Simulation summary

Crystal & Space group & System & Functional & Mean atomic volume [A^3/atom] & lab value \\
\hline
Fr4CaP2 & R-3m, #166 & - & GGA-PBEsol & 50.0 & - \\
Ba3In2O5Se & P4/mmm, #123 & - & r²SCAN & 19.0 & - \\
copper aluminum ditelluride & Pm, #6 & - & rev-vdW-DF2 & 26.2 & - \\
manganese tetraboride & Pnnm, #58 & ε_[100] = +0.75%, uniaxial & PET-OMat-S (machine-learned potential) & 7.2 & unstrained MnB4 (C2/m): volume = 7.33 Å³/atom (diffraction) \\
Ba3SrPd4Te4 & C2 & +1.5% biaxial strain in the (010) plane & r²SCAN & 29.6 & - \\
PtAuAg10 & Cm, #8 & ε_[010] = -0.8%, uniaxial & GGA-PBEsol & 16.4 & - \\
Pd3C & P6322 & - & rSCAN & 13.1 & - \\
RhPtCu2Al2 & Fmm2, #42 & - & PET-OMAD-S (machine-learned potential) & 14.0 & - \\
Sb2AgTe4 & P3m1 & - & DFT-LDA & 30.4 & - \\
BaCaCu4O6 & P2_1/m, #11 & - & GGA-PBEsol & 13.8 & - \\
SrCa2NP & P4/mmm, #123 & - & SevenNet-l3i5 (machine-learned potential) & 22.9 & - \\
ZrNi6Zn & P-6m2 & - & SevenNet-l3i5 (machine-learned potential) & 12.3 & - \\